Calculated properties

crystal	symmetry	case	experiment	method	remark	result
SrMgAsBr	P4/nmm	-	-	optB88-vdW	-	formation energy -1.53 eV/atom
Li2GaBTe4	I-4	-	-	DFT-PBEsol	without LO-TO splitting	highest zone-center phonon 519 cm-1
Ta4TiVN6	P-6	-	-	DFT-PBEsol	-	resistivity at 300 K 19.9 μΩ cm
intermetallic PdNiAgIn2	P3m1	at 4 GPa	-	vdW-DF3-opt1	-	density of states within about 0.2 eV of the Fermi level 0.511 states/eV per atom
InBSb2	P-4m2	-	-	DFT-r2SCAN	-	density 5.934 g/cm³; mean distance to the nearest neighbour 2.523 Å; lattice constant a 4.105 Å; lattice constant c 12.26 Å; mean distance from the B site to its 4 nearest neighbours 2.389 Å
scandium tantalate	I-4m2	ε_[001] = -2.25%, uniaxial	-	OFR2	-	energy relative to the unstrained cell 2.957 meV/atom; uniaxial stress, positive in tension -3.006 GPa
calcium carbide-III	-	-	CaC2 (P-1): volume 16.32 Å³/atom (diffraction)	DFT (LDA)	-	volume 15.1 Å³/atom
Ba2N2Br	C2/c	ε_[100] = -0.8%, uniaxial	-	DFT-PBEsol	without LO-TO splitting	highest zone-center phonon 1312 cm-1
intermetallic CuAl3	C2/m	-	-	DFT-r2SCAN	-	density of states within about 0.2 eV of the Fermi level 0.333 states/eV per atom; mean Fermi velocity 11.41 10⁵ m/s; Drude plasma energy (mean over directions) 9.684 eV; resistivity times mean free path, ρλ (mean over directions) 6.891 10⁻¹⁶ Ω m²
cesium lithium cadmium telluride (CsLiCdTe2)	I-4m2	-	-	PET-OMat-S (machine-learned potential)	-	shear modulus (Hill average) 9.23 GPa; Young's modulus (Hill average) 23.35 GPa; elastic constant C11 37.57 GPa; elastic constant C12 6.55 GPa; elastic constant C13 9.87 GPa; elastic constant C33 23.46 GPa
Mg2CdSe2Te	Cmc2_1	ε_[100] = -1%, uniaxial	-	DFT-r2SCAN	-	static dielectric constant 8.0
intermetallic Ta3Mn	P4/mmm	-	-	BLYP	-	volume 16.8 Å³/atom